Within DFT-PBEsol, GaPO$_4$ (Pnma) (constrained to the InPO$_4$ lattice) is found to have a computed smallest valence-to-conduction band gap at the same k-point of 2.465 eV. When unstrained GaPO4 (P3121) is measured, the band gap is 7.1 eV.
Within HSE06@PBE, calcite-type ZnCO$_3$ ((0001)-plane biaxial strain: +2.25%) is found to have a computed smallest valence-to-conduction band gap at the same k-point of 6.599 eV.
Within GW (G0W0 from PBE), HfTiO$_4$ (I$\bar{4}$m2) is found to have a computed smallest valence-to-conduction band gap at the same k-point of 4.258 eV.
SnGe$_9$Si$_6$ (P3m1) was studied in GFN1-xTB (tight binding) (remark: doubtful: the gap is so narrow that the bands may be crossed or inverted), where its computed smallest valence-to-conduction band gap at the same k-point equals 0.223 eV.
ZnTe (P6422) was studied in HSE06@PBE, where its computed smallest valence-to-conduction band gap at the same k-point equals 0.984 eV. In experiments on ZnTe (F-43m), the band gap is 2.26 eV (bulk).
Within HSE06@PBE, a nanosheet of GaS (isotropic in-plane strain of +2.4%) is found to have a computed smallest valence-to-conduction band gap at the same k-point of 2.625 eV.
HgCd$_4$S$_3$Se$_2$ (R3m) was studied in hybrid DFT (HSE06), where its computed smallest valence-to-conduction band gap at the same k-point equals 1.093 eV.
Within hybrid DFT (HSE06), Ag$_2$ZnSnS$_4$ (I$\bar{4}$2m) (shear strain of +5.4% between the [110] and [001] directions) is found to have a computed smallest valence-to-conduction band gap at the same k-point of 1.194 eV.
Within SCAN, Pb$_2$TeS (R$\bar{3}$m) is found to have a computed smallest valence-to-conduction band gap at the same k-point of 0.831 eV.
cubic perovskite CsCdBr$_3$ (Pm$\bar{3}$m) was studied in hybrid DFT (HSE06), where its computed smallest valence-to-conduction band gap at the same k-point equals 2.323 eV. In experiments on CsCdBr3 (P63/mmc), the optical gap is 4.1 eV (experimental value quoted from earlier work).
Within DFT-PBEsol, CaAl$_2$ZrO$_6$ (P4/mmm) is found to have a computed smallest valence-to-conduction band gap at the same k-point of 2.416 eV.
Within PBEsol0, SrCeO$_3$ (P3m1) ((0001)-plane biaxial strain: -2%) is found to have a computed smallest valence-to-conduction band gap at the same k-point of 4.423 eV.
Within DFT-PBEsol, LaBiSc2O6 (P-3m1) (on the lattice of LaYSc2O6) is found to have a computed smallest valence-to-conduction band gap at the same k-point of 2.195 eV.
CdHgSSe (R3m) was studied in HSEsol, where its computed smallest valence-to-conduction band gap at the same k-point equals 0.663 eV.
Mg$_2$SnGeO$_6$ (R3) was studied in hybrid DFT (HSE06), where its computed smallest valence-to-conduction band gap at the same k-point equals 4.748 eV.
KLiNb$_2$O$_6$ (R32) was studied in DFT-PBE, where its computed smallest valence-to-conduction band gap at the same k-point equals 1.908 eV.
HfTi3O8 (Pmmm) was studied in hybrid DFT (HSE06), where its computed smallest valence-to-conduction band gap at the same k-point equals 3.307 eV.
Within GW (G0W0 from PBEsol), CdPbSi$_2$O$_7$ (C2) is found to have a computed smallest valence-to-conduction band gap at the same k-point of 2.527 eV.
6H-GeC (P6$_3$mc) (P63mc (form 1) before relaxation) was studied in DFT-PBEsol, where its computed smallest valence-to-conduction band gap at the same k-point equals 3.185 eV.
Ga$_2$TeSe (P$\bar{6}$m2) (under uniaxial strain of -1% in the [11$\bar{2}$0] direction) was studied in PBE+D3(BJ), where its computed smallest valence-to-conduction band gap at the same k-point equals 0.245 eV. In the lab, GaTe0.5Se0.5 (alloy, monoclinic, C2/m) shows a band gap of 1.8 eV (nanostructure, photoluminescence).
Within PBE0@PBE, Rb$_3$TaNb$_2$O$_9$ (Cm) (constrained to the K$_3$TaNb$_2$O$_9$ lattice) is found to have a computed smallest valence-to-conduction band gap at the same k-point of 4.892 eV.
ZrNF (F$\bar{4}$3m) was studied in vdW-DF-C09, where its computed smallest valence-to-conduction band gap at the same k-point equals 3.696 eV.
Within r2SCAN+rVV10, AlB3N4 (Pmm2) is found to have a computed smallest valence-to-conduction band gap at the same k-point of 3.381 eV.
Within hybrid DFT (HSE06), Cs2TiF6 (P-3m1) (+2.4% uniaxial strain along [1-100]) is found to have a computed smallest valence-to-conduction band gap at the same k-point of 7.107 eV.